Calculated properties

Formula & Space group & Case & Theory & Remark & Result & measured \\
\hline
Janus PtSSe & - & 2D form, 4L & r2SCAN & doubtful & electronic density of states near the Fermi level (within about 0.2 eV) 0.121 states/eV per atom & - \\
SiS2 & P4_2/nmc, no. 137 & - & PET-OMat-S+D3(BJ) (machine-learned potential) & - & volume 20 Å^3/atom & SiS2 (I-42d): volume = 21.34 Å³/atom (diffraction) \\
WN & P6_3/mmc, no. 194 & - & PBEsol & - & electronic density of states near the Fermi level (within about 0.4 eV) 0.344 states/eV per atom & - \\
MnCoPdNi & Pmm2 & (110) surface, 6.5 Å film & SevenNet-0 (machine-learned potential) & - & surface energy σ 1.2 J/m² & - \\
(110) rock-salt ScS surface & Fm-3m, no. 225 & 7.3 Å slab & PBEsol & - & surface energy σ 1.1 J/m² & - \\
beta-GaS & P6_3/mmc, no. 194 & 2D form, 2L & PBE+D3(BJ) & - & cleaving energy 0.3 J/m² & - \\
InGa2N3 & Imm2, no. 44 & - & MACE-MPA-0 (machine-learned potential) & - & formation energy from the elements -0.3 eV/atom & - \\
PbBr2 & P6_3mc, no. 186 & 2D form, 3L & HSE03 & doubtful & ionization potential (IP) 7.4 eV & - \\